DFT results

crystal, space group, case, functional, remark, result, expt.
NaTaN2, R-3m, "neutral Na vacancy, 28-atom cell, from the pure elements", SevenNet-0+D3(BJ) (machine-learned potential), -, ΔE_f 2.73 eV, -
NiSi, -, "(001)-oriented film, about 11 Å thick, with Pt for the outermost Ni", GGA-PBE, -, work function 4.60 eV, -
CMnSV, "P3m1, #156", "substitutional N on the C site (N_{C}) (next to 6 V), 12.5% N", GGA-PBEsol, -, a-axis length 2.914 Å; lattice parameter c 11.29 Å; average distance from the impurity site to the 6 nearest atoms 2.112 Å; relative variation of the volume per atom -0.388 %, -
HfVN2, P-6m2, "neutral H interstitial, 32-atom cell, from the pure elements", MACE-MPA-0 (machine-learned potential), -, ΔE_f -0.04 eV, -
monoclinic O2Zr(010) surface, -, 5.2 Å film, DFT-LDA, -, computed smallest valence-to-conduction band gap at the same k-point 2.299 eV, "bulk O2Zr (monoclinic, P21/c): smallest direct gap = 5.3 eV (electron energy loss spectroscopy)"
HfSTe, "P3m1, #156", "two-dimensional structure, 4 layers", PBE+D3(BJ), doubtful, work function 4.63 eV, -
WZ InP(10-10) surface, -, 7.1 Å film, HSE06@PBE, -, computed band gap E_g 1.93 eV, "InP (P63mc): band gap = 1.42 eV (nanostructure, 300 K, photoluminescence)"
CoO4Pt2Zn, "P2/m, #10", -, GGA-PBEsol, doubtful, density of states within about 0.4 eV of the Fermi energy 0.515 states/eV per atom, -